With GGA-PBE, we obtain for B2 PdAl in Pm-3m an atomic volume of 15 Å^3/atom. Calculations on TaWS2Se2 in P3m1 (at 4 GPa) with PBE+D3(BJ) yield an atomic volume of 18 Å^3/atom. Calculations on orthorhombic ZrTiO4 in Pmma (-1.5% uniaxial strain along [010]) with PET-MAD-S 1.6+D3(BJ) (machine-learned potential) yield an atomic volume of 13 Å^3/atom. Calculations on tetragonal LaRh2As2 in P4/nmm (-1.5% biaxial strain in the (001) plane) with GGA-PBE yield an atomic volume of 19 Å^3/atom. With SevenNet-0 (machine-learned potential), we obtain for orthorhombic Au3Ag3Sn2 in Pmm2 (at 10 GPa) an atomic volume of 18 Å^3/atom. Calculations on anti-Ruddlesden-Popper Ba4Sb2O in I4/mmm with GGA-PBE yield an atomic volume of 37 Å^3/atom. When it is measured, the volume is 33.55 Å³/atom (diffraction). Calculations on orthorhombic Cd4Se2STe in Pmm2 (+1.5% uniaxial strain along [100]) with r²SCAN yield an atomic volume of 30 Å^3/atom. With MACE-MPA-0 (machine-learned potential), we obtain for IrCo in R-3m (+1% biaxial strain in the (0001) plane) an atomic volume of 13 Å^3/atom.